Simulation summary

Crystal  Symmetry  Case  Theory  Remark  Result  expt.
VMn₂Cd  Cmmm, no. 65  -  PBEsol  doubtful  calculated band gap 0.00 eV  -
Na₂Ga₂SSe₃  C2, no. 5  -  r2SCAN  -  hole mass (harmonic mean over directions) 0.572 m_e  -
RbKAuP  P2₁/m, no. 11  -  HSE06  doubtful  hole mass (harmonic mean over directions) 1.628 m_e  -
CaZn₂WO₆  R3, no. 146  -  r²SCAN+D3(BJ)  -  hole mass (harmonic mean over directions) 1.958 m_e  -
RbK4CuSb2  R-3m  -  r2SCAN  -  hole mass (harmonic mean over directions) 0.939 m_e  -
Sc₂ZrN₃  I4/mmm, no. 139  -  SevenNet-l3i5 (machine-learned potential)  -  volume 11.8 Å³/atom  -
SrAlSi  P4/nmm  -  rev-vdW-DF2  -  energy of formation -0.33 eV/atom  -
RbAg₃Te₂  P3̄m1, no. 164  (0001) in-plane biaxial strain of +1.6%, no out-of-plane cell relaxation  rMS-RPBEl  -  energy relative to the unstrained cell 1.186 meV/atom; mean in-plane stress, positive in tension 0.318 GPa  -
Cu₂ZnSnS₂Se₂  C2, no. 5  -  PBEsol  -  shear modulus (Hill average) 27.95 GPa; Young's modulus (Hill average) 74.32 GPa; Poisson's ratio (Hill average) 0.329; longitudinal speed of sound in a polycrystal 4.561 km/s; transverse speed of sound in a polycrystal 2.301 km/s; elastic Debye temperature 278.5 K  -
Zr3GeO8  I-42m  -  PBEsol  -  volume 10.9 Å³/atom  volume 10.91 Å³/atom (diffraction)
CaPd₅Si  P4/mmm, no. 123  -  HSE06  -  calculated band gap 0.00 eV  -
ZrNiCuAl  P-3m1  -  LDA  doubtful: it includes the strain energy of another functional's geometry  energy relative to the F-43m structure -8.90 meV/atom  -
HfNb₃S₆Te₂  P3m1, no. 156  -  HSE06+D3(BJ)  -  volume 20.4 Å³/atom  -
In3GaAl2N6  P3m1  +2.4% biaxial strain in the (0001) plane  HSE06  -  calculated smallest direct gap 1.669 eV; energy relative to the unstrained cell 14.72 meV/atom; mean in-plane stress, positive in tension 7.271 GPa  -
ordered Mg₀.₇₅Hg₀.₂₅O  P4/mmm, no. 123  -  PBEsol  -  density of states within about 0.2 eV of the Fermi level 0.052 states/eV per atom; shear modulus (Hill average) 59.10 GPa; Young's modulus (Hill average) 155.7 GPa; elastic constant C11 268.1 GPa; elastic constant C12 95.08 GPa; elastic constant C13 102.4 GPa  -
Zr₂MoAu  Fm3̄m, no. 225  +2% (001) biaxial strain  HSE06  -  calculated band gap 0.00 eV  -